Calculated properties

Crystal & Space group & System & Functional & Result & measured \\
\hline
C$_{2}$N$_{2}$O$_{6}$S$_{2}$ & C2/c & pressurized to 6 GPa & r2SCAN+D3(BJ) & lattice constant a 6.325 Å; cell length b 7.322 Å; cell parameter along the c axis 10.92 Å; density ρ 2.794 g/cc; ⟨d$_{NN}$⟩ 1.347 Å; minimum distance from C to its nearest neighbors 1.276 Å & - \\
NpIn3 & Pm-3m & - & GGA-PBEsol & lattice constant a 4.554 Å; density ρ 10.22 g/cc; ⟨d$_{NN}$⟩ 3.220 Å & - \\
Mg$_{3}$Zn$_{3}$S$_{2}$Se$_{4}$ & P3m1 & - & HSE06 hybrid DFT & lattice constant a 4.052 Å; cell parameter along the c axis 19.81 Å; density ρ 3.828 g/cc; ⟨d$_{NN}$⟩ 2.451 Å; minimum distance from S to its nearest neighbors 2.352 Å; maximum distance from S to its first-shell neighbors 2.459 Å & - \\
C$_{24}$H$_{18}$N$_{6}$ & P$\bar{1}$ & pressurized to 0.5 GPa & HSE06+D3 & lattice constant a 6.750 Å; cell length b 8.369 Å; cell parameter along the c axis 9.455 Å; density ρ 1.419 g/cc; ⟨d$_{NN}$⟩ 1.153 Å; minimum distance from H to its nearest neighbors 1.019 Å & C24H18N6 (P-1): a = 6.899, b = 8.655, c = 9.67 Å (single crystal, 298 K, single-crystal X-ray diffraction, on the paper's own axes) \\
CuZr$_{2}$Sb$_{3}$ & P$\bar{4}$m2 & +2% biaxial strain parallel to (001) & GGA-PBEsol & lattice constant a 3.956 Å; cell parameter along the c axis 8.406 Å; density ρ 7.715 g/cc; ⟨d$_{NN}$⟩ 2.899 Å; minimum distance from Zr to its nearest neighbors 2.950 Å; maximum distance from Zr to its first-shell neighbors 3.054 Å & unstrained CuZr2Sb3 (P-4m2): a = 3.94, c = 8.697 Å (diffraction) \\
GeBi$_{2}$S$_{2}$Te$_{2}$ & Imm2 & - & r2SCAN meta-GGA & lattice constant a 5.729 Å; cell length b 6.158 Å; cell parameter along the c axis 12.12 Å; density ρ 6.291 g/cc; ⟨d$_{NN}$⟩ 2.651 Å; minimum distance from Te to its nearest neighbors 2.850 Å & - \\
AgCuIn$_{2}$S$_{4}$ & Fmm2 & - & r2SCAN meta-GGA & lattice constant a 8.032 Å; cell length b 8.032 Å; cell parameter along the c axis 11.29 Å; density ρ 4.828 g/cc; ⟨d$_{NN}$⟩ 2.379 Å & - \\
Au3Ag4 & Immm & - & r2SCAN meta-GGA & lattice constant a 2.904 Å; cell length b 4.125 Å; cell parameter along the c axis 20.33 Å; density ρ 13.94 g/cc; ⟨d$_{NN}$⟩ 2.896 Å; minimum distance from Ag to its nearest neighbors 2.890 Å & - \\
Ru$_{2}$IrCo$_{3}$Ni$_{2}$ & Pmmm & +0.75% biaxial strain parallel to (001) & GGA-PBEsol & lattice constant a 3.602 Å; cell length b 3.631 Å; cell parameter along the c axis 7.160 Å; density ρ 12.21 g/cc; ⟨d$_{NN}$⟩ 2.516 Å; minimum distance from Ni to its nearest neighbors 2.496 Å & - \\
CaCu$_{2}$O$_{3}$ & Pmmn & [100] axis strained uniaxially by -1.5% & r2SCAN meta-GGA & lattice constant a 4.013 Å; cell length b 10.31 Å; cell parameter along the c axis 3.520 Å; density ρ 4.906 g/cc; ⟨d$_{NN}$⟩ 1.932 Å; minimum distance from Cu to its nearest neighbors 1.861 Å & CaCu2O3 (orthorhombic buckled two-leg ladder, Pmmn): a = 9.949 Å (10 K, Pmmn setting, neutron powder diffraction, on the paper's own axes) \\
HfCuIn & P$\bar{6}$2m & +1.5% biaxial strain parallel to (0001) & r2SCAN meta-GGA & lattice constant a 6.907 Å; cell parameter along the c axis 3.959 Å; density ρ 10.87 g/cc; ⟨d$_{NN}$⟩ 2.700 Å; minimum distance from Hf to its nearest neighbors 2.869 Å; maximum distance from Hf to its first-shell neighbors 3.596 Å & - \\
ordered Ga$_{0.25}$Al$_{0.75}$N & C2/m & - & r2SCAN meta-GGA & lattice constant a 9.580 Å; cell length b 2.888 Å; cell parameter along the c axis 5.004 Å; density ρ 5.035 g/cc; ⟨d$_{NN}$⟩ 2.025 Å; β (conventional cell) 100.0 ° & - \\
NiCu$_{6}$Zn & P4/mmm & - & r2SCAN meta-GGA & lattice constant a 5.085 Å; cell parameter along the c axis 3.571 Å; density ρ 9.087 g/cc; ⟨d$_{NN}$⟩ 2.517 Å; minimum distance from Ni to its nearest neighbors 2.514 Å; maximum distance from Ni to its first-shell neighbors 2.543 Å & - \\
TiPdGe & P$\bar{6}$2m & [0001] axis strained uniaxially by +2.4% & r2SCAN meta-GGA & lattice constant a 6.538 Å; cell parameter along the c axis 3.805 Å; density ρ 8.025 g/cc; ⟨d$_{NN}$⟩ 2.556 Å; minimum distance from Ti to its nearest neighbors 2.713 Å; maximum distance from Ti to its first-shell neighbors 3.041 Å & unstrained TiPdGe (P-62m): a = 6.603, c = 3.7 Å (293 K, diffraction) \\
TiSnPtS$_{6}$ & P3m1 & - & r2SCAN+rVV10 & lattice constant a 3.547 Å; cell parameter along the c axis 16.96 Å; density ρ 4.979 g/cc; ⟨d$_{NN}$⟩ 2.461 Å; minimum distance from S to its nearest neighbors 2.388 Å; maximum distance from S to its first-shell neighbors 2.541 Å & - \\
Ba$_{2}$ZrTaO$_{6}$ & Fm$\bar{3}$m & - & r2SCAN meta-GGA & lattice constant a 8.297 Å; density ρ 7.475 g/cc; ⟨d$_{NN}$⟩ 2.216 Å & - \\
LuVPO & Pmma & - & HSE06 hybrid DFT & lattice constant a 5.631 Å; cell length b 4.110 Å; cell parameter along the c axis 5.939 Å; density ρ 6.593 g/cc; ⟨d$_{NN}$⟩ 2.245 Å; minimum distance from Lu to its nearest neighbors 2.103 Å & - \\
monoclinic arsenic telluride & - & - & HSE06+D3 & lattice constant a 14.47 Å; cell length b 3.991 Å; cell parameter along the c axis 9.939 Å; density ρ 6.188 g/cc; ⟨d$_{NN}$⟩ 2.679 Å; β (conventional cell) 95.26 ° & a = 14.4 Å (300 K, on the paper's own axes), density = 6.25 g/cm³ (monoclinic) \\
ordered Ta$_{0.5}$Nb$_{0.5}$W$_{2}$ & C2/m & - & r2SCAN meta-GGA & lattice constant a 10.19 Å; cell length b 3.203 Å; cell parameter along the c axis 6.408 Å; density ρ 16.89 g/cc; ⟨d$_{NN}$⟩ 2.758 Å; β (conventional cell) 108.3 ° & - \\
Hf$_{2}$NbSe$_{6}$ & C2/m & - & r2SCAN+D3(BJ) & lattice constant a 16.46 Å; cell length b 3.650 Å; cell parameter along the c axis 7.634 Å; density ρ 6.972 g/cc; ⟨d$_{NN}$⟩ 2.630 Å; β (conventional cell) 106.5 ° & - \\
Cd$_{6}$HgTe$_{7}$ & R3m & - & r2SCAN meta-GGA & lattice constant a 4.642 Å; cell parameter along the c axis 79.48 Å; density ρ 5.940 g/cc; ⟨d$_{NN}$⟩ 2.840 Å & - \\
Mn$_{2}$NiPdAl$_{4}$ & Pmmm & +3% biaxial strain parallel to (001) & GGA-PBEsol & lattice constant a 2.901 Å; cell length b 6.596 Å; cell parameter along the c axis 11.05 Å; density ρ 6.014 g/cc; ⟨d$_{NN}$⟩ 2.564 Å; minimum distance from Mn to its nearest neighbors 2.578 Å & - \\
CO2-III & Cmce & +2.25% biaxial strain in the (010) plane & HSE06+D3 & lattice constant a 5.706 Å; cell length b 4.892 Å; cell parameter along the c axis 6.711 Å; density ρ 1.561 g/cc; ⟨d$_{NN}$⟩ 1.162 Å; minimum distance from C to its nearest neighbors 1.162 Å & unstrained CO2 (solid, Pa-3): density = 1.56 g/cm³ (solid) \\
CdGaSbS & R3m & +3% biaxial strain parallel to (11$\bar{2}$0) & r2SCAN meta-GGA & lattice constant a 4.338 Å; cell parameter along the c axis 21.38 Å; density ρ 4.924 g/cc; ⟨d$_{NN}$⟩ 2.505 Å; minimum distance from Sb to its nearest neighbors 2.634 Å; maximum distance from Sb to its first-shell neighbors 2.851 Å & - \\
Mo2As3 & C2/m & -1.6% biaxial strain in the (001) plane & r2SCAN meta-GGA & lattice constant a 13.19 Å; cell length b 3.221 Å; cell parameter along the c axis 9.646 Å; density ρ 8.132 g/cc; ⟨d$_{NN}$⟩ 2.497 Å; minimum distance from Mo to its nearest neighbors 2.488 Å & Mo2As3 (C2/m): b = 3.235, c = 9.643 Å (quoted from ICSD 43184, on the paper's own axes) \\
PtRhNiAl$_{3}$ & P4mm & [110] axis strained uniaxially by -1.2% & r2SCAN meta-GGA & lattice constant a 2.916 Å; cell parameter along the c axis 9.243 Å; density ρ 9.249 g/cc; ⟨d$_{NN}$⟩ 2.534 Å; minimum distance from Pt to its nearest neighbors 2.641 Å; maximum distance from Pt to its first-shell neighbors 3.179 Å & - \\
paraelectric thiourea (CH$_{4}$N$_{2}$S) & - & pressurized to 1.5 GPa & r2SCAN+D3(BJ) & lattice constant a 7.020 Å; cell length b 8.194 Å; cell parameter along the c axis 5.295 Å; density ρ 1.660 g/cc; ⟨d$_{NN}$⟩ 1.141 Å; minimum distance from N to its nearest neighbors 1.013 Å & CH4N2S (Pnma): a = 7.657, b = 8.588, c = 5.485 Å (diffraction, on the paper's own axes) \\
MnPtNiIn & F$\bar{4}$3m & pressurized to 4 GPa & GGA-PBEsol & lattice constant a 6.129 Å; density ρ 12.22 g/cc; ⟨d$_{NN}$⟩ 2.654 Å; average distance from the In site to its 8 nearest neighbors 2.654 Å & - \\
C$_{4}$H$_{7}$BrINS$_{2}$ & Cc & - & HSE06+D3 & lattice constant a 15.79 Å; cell length b 5.784 Å; cell parameter along the c axis 12.43 Å; density ρ 2.414 g/cc; ⟨d$_{NN}$⟩ 1.390 Å; β (conventional cell) 124.5 ° & a = 15.687, b = 5.807, c = 12.675 Å (293 K, X-ray diffraction, on the paper's own axes) \\
LaCoSi$_{2}$ & Cmcm & - & r2SCAN meta-GGA & lattice constant a 4.233 Å; cell length b 16.55 Å; cell parameter along the c axis 4.084 Å; density ρ 5.895 g/cc; ⟨d$_{NN}$⟩ 2.501 Å & - \\
orthorhombic bismuth selenide & - & +1.5% biaxial strain parallel to (001) & r2SCAN meta-GGA & lattice constant a 12.54 Å; cell length b 4.198 Å; cell parameter along the c axis 11.51 Å; density ρ 7.177 g/cc; ⟨d$_{NN}$⟩ 2.772 Å; minimum distance from Se to its nearest neighbors 2.712 Å & Bi2Se3 (Pnma): a = 11.83, b = 4.09, c = 11.62 Å (diffraction, on the paper's own axes); unstrained Bi2Se3 (R-3m): density = 7.27 g/cm³ (solid at its melting point) \\
G-phase MnAl$_{12}$ & - & pressurized to 5 GPa & r2SCAN meta-GGA & lattice constant a 7.295 Å; density ρ 3.240 g/cc; ⟨d$_{NN}$⟩ 2.607 Å; minimum distance from Al to its nearest neighbors 2.607 Å; maximum distance from Al to its first-shell neighbors 2.828 Å; relative volume variation -4.447 % & MnAl12 (1/0 cubic approximant, Im-3) at ambient pressure: a = 7.5 Å \\